When Sr2Cu2CoO2S2 (I4/mmm) is measured, the volume is 15.68 Å³/atom (diffraction). DFT-r2SCAN predicts that Sr2Cu2CoO2S2 (space group I4/mmm) (remark: doubtful: the run may have ended in a false, metastable or unconverged electronic or spin state) has an atomic volume of 15.6 Å³ per atom. DFT-r2SCAN predicts that OSr2Te (space group P4/nmm) has an atomic volume of 27.4 Å³ per atom. DFT-PBEsol predicts that C2Sc3 (space group R-3m) has an atomic volume of 16.3 Å³ per atom. DFT-PBEsol gives Rh5Sb3 (space group Cmmm) an atomic volume of 16.1 Å³ per atom. SevenNet-0 (machine-learned potential) gives Mg2Se4TeZn3 (space group Imm2) (at 8 GPa) an atomic volume of 23.0 Å³ per atom. DFT-PBEsol gives AgCl6Cs2Rh (space group Fm-3m) an atomic volume of 25.1 Å³ per atom. HISS gives F5GaK2 (space group P4/mmm) an atomic volume of 17.3 Å³ per atom. MS-PBEl predicts that SiSn (space group P63mc) (-2% biaxial strain in the (0001) plane) has an atomic volume of 26.7 Å³ per atom. DFT-HSE06 gives GeTaTi (space group P4/nmm) an atomic volume of 16.1 Å³ per atom. EAM (force field) predicts that AlNi2Ti (space group I4/mmm) has an atomic volume of 13.9 Å³ per atom. rVV10 gives AsPSe8Y2 (space group C2) an atomic volume of 27.0 Å³ per atom. Measurements on LuBi2O4Cl (P4/mmm) find a volume of 16.18 Å³/atom (diffraction). PBEsol+D3(BJ)+U gives LuBi2O4Cl (space group P4/mmm) an atomic volume of 15.5 Å³ per atom. BEEF-vdW gives GeIn2S (space group I-42d) an atomic volume of 29.7 Å³ per atom. DFT-HSE06 predicts that BiFe2LaO6 (space group R32) has an atomic volume of 12.1 Å³ per atom. r2SCAN+D3(BJ)-ATM predicts that Ag2GaScSe2Te2 (space group C2) has an atomic volume of 28.7 Å³ per atom. DFT (LDA) predicts that Cd3Mg2S5 (space group R3m) (at 2 GPa) has an atomic volume of 22.8 Å³ per atom. DFT (LDA) predicts that MgYZnGa (space group F-43m) has an atomic volume of 18.7 Å³ per atom. DFT-HSE06 gives AuCTi2 (space group R-3m) an atomic volume of 13.7 Å³ per atom. SevenNet-0 (machine-learned potential) predicts that CdRhNiPb (space group F-43m) has an atomic volume of 17.3 Å³ per atom. sX-LDA gives Li2O4SrTi (space group I-42m) an atomic volume of 11.2 Å³ per atom. PET-OMat-S (machine-learned potential) gives Hf2Al (space group I4/mcm) an atomic volume of 20.4 Å³ per atom. Experimentally, InPt3 (Pm-3m) has a volume of 15.86 Å³/atom (diffraction). AM05 gives Cu3Au-type InPt3 an atomic volume of 15.8 Å³ per atom. SevenNet-0 (machine-learned potential) predicts that Li2Nb5O16Ta (space group P1) has an atomic volume of 12.1 Å³ per atom. DFT-HSE06 predicts that HgZnTe2 (space group I-42d) has an atomic volume of 32.0 Å³ per atom.